DFT results

| Crystal | Symmetry | Case | Theory | Remark | Result | experimental value |
|---|---|---|---|---|---|---|
| TaW2S4Se2 | P3m1, #156 | - | r2SCAN-L | doubtful: it includes the strain energy of another functional's geometry | formation energy -0.84 eV atom⁻¹ | - |
| SrPdPO6 | P312, #149 | - | BLYP | doubtful: the average over energy may be far from the value at the Fermi level itself, and can even change the other way | density of states within about 0.2 eV of the Fermi energy 0.640 states/eV per atom | - |
| SnSe2 (tin diselenide) | Pbcn, #60 | - | rSCAN | - | atomic volume 29.8 Å³ per atom | SnSe2 (P-3m1): volume = 25.64 Å³/atom (diffraction) |
| TiMnTe4 | C2/m, #12 | at 4 GPa | PBEsol+DMFT | - | largest screened d-shell local moment in the paramagnetic phase 3.230 μ_B; maximum equal-time d-shell moment 3.442 μ_B | - |
| Ta5Rh | Cmmm, #65 | +3% uniaxial strain along [100], other dimensions held | PBEsol | - | strain energy per atom 13.40 meV atom⁻¹; uniaxial stress σ (positive in tension) 8.459 GPa | - |
| HfZr2VN4 | Cm, #8 | - | PET-OMat-S (machine-learned potential) | - | atomic volume 11.3 Å³ per atom | - |
| Ti2TaVGe2 | Immm, #71 | - | r2SCAN | - | density 8.241 g cm⁻³; nearest-neighbor distance averaged over all atoms 2.618 Å; unit-cell parameter a 3.492 Å; lattice parameter b 3.872 Å; unit cell dimension c 14.09 Å; average Ti-site bond length (5 nearest neighbors) 2.650 Å | - |
| FeCo5Ge2 | I4/mmm | - | r2SCAN | - | computed bandgap 0.00 eV | - |